Simulation summary

TiGe7O16 (space group P-4) / r²SCAN / lattice thermal conductivity along the most conductive direction at 300 K (BTE, r2SCAN): 7.28 W/(m·K)
LiMg2Ga2AlTe5 (space group Cmcm) / r2SCAN+rVV10 / total magnetic moment per atom: 0.00 μ_B/atom
Sr3RhH4O (space group P4/mmm) / r2SCAN+rVV10 / calculated density: 4.93 g/cm^3 / cohesion energy: 3.69 eV per atom / DOS at EF: 0.055 per eV per atom
Ru2OCl6 (space group C2/m) / BSE on r2SCAN / O K-edge linear dichroism: 8.38 Mb / energy of the first O K-edge peak below the conduction band minimum (BSE): 1.9 eV
Ba3LaRuO6 (space group R-3c) / r²SCAN (remark: the magnetic order is undecided) / maximum local magnetic moment: 0.64 Bohr magnetons / Js: 0.00 T / energy advantage of parallel spin alignment over the best alternative arrangement: 0.0 meV per magnetic atom
strontium peroxide (space group C2/c) / HSE / theoretical lowest direct bandgap: 5.20 eV
Fe2GaAs2 (space group Pm) / r²SCAN / resistivity scaling figure of merit ρ0 × λ: 39.2 10⁻¹⁶ Ω m² / best-axis resistivity scaling figure of merit ρ0 × λ: 34.6 10⁻¹⁶ Ω m² / resistivity–mean free path product along the least favorable axis: 48.6 10⁻¹⁶ Ω m² / charge-current spin polarization Pj (majority spin positive): 0.00 %
Mg2Mn(CN2)3 (space group P-3m1), temperature: 300 / HSE / four-phonon scattering fraction for heat-carrying phonons at 300 K (BTE, HSE06): 25.0 % / phonon mean free path at 50% cumulative lattice thermal conductivity at 300 K (BTE, HSE06): 14.7 nm
chalcopyrite beryllium silicon nitride (space group I-42d) / G0W0@r2SCAN / theoretical lowest direct G₀W₀ quasiparticle gap including SOC: 5.72 eV / theoretical G₀W₀+SOC gap difference Eg(direct) − Eg(fundamental): 0.00 eV
NiGa (space group P6/mmm) / GGA-PBEsol / calculated density: 7.75 g/cm^3 / ΔE vs. competing phases: 20 meV/atom / DOS at EF: 0.39 per eV per atom
C3H5NS2 (space group P-1) / r2SCAN+rVV10 / average volume per atom: 10.8 Å³ per atom [measured: volume = 11.34 Å³/atom (120 K, diffraction)]
Ag2Ti2VO6(PO4) (space group C2) / r2SCAN+rVV10 / calculated density: 4.81 g/cm^3 / ΔE vs. competing phases: 28 meV/atom / cohesion energy: 5.72 eV per atom